Task: estimate the r²SCAN result for Cs2In2O3(O2) in C2.
Answer: computed band-gap energy 1.74 eV

As measured, Zn4B6O13 (I-43m) has a band gap of 5.71 eV (UV cutoff edge in transmission).
Q: What does r²SCAN give for Zn₄B₆O₁₃ in I4̄3m, cubic?
A: The computed band-gap energy is 4.07 eV.

Q: What does r²SCAN+rVV10 give for GdSb₈(BF₄)₇F₃₆ in Pm, monoclinic?
A: The computed band-gap energy is 3.58 eV.

Task: estimate the HSE06 result for Na₂InGaTe₄ in I4̄2m, tetragonal.
Answer: computed band-gap energy 1.12 eV

Task: estimate the r²SCAN result for La₃ZnAlO₇ in P6₃, hexagonal.
Answer: computed band-gap energy 3.84 eV

Task: estimate the SCAN result for Ba₂₄LaO₂₅ in I4/m, tetragonal.
Answer: computed band-gap energy 0.00 eV

Q: What does r²SCAN give for GdTiNbO6 in Pnc2?
A: The computed band-gap energy is 3.74 eV.

Task: estimate the HSE06 result for Ba₄CaSiOTe₂ in I4/mcm, tetragonal.
Answer: computed band-gap energy 1.24 eV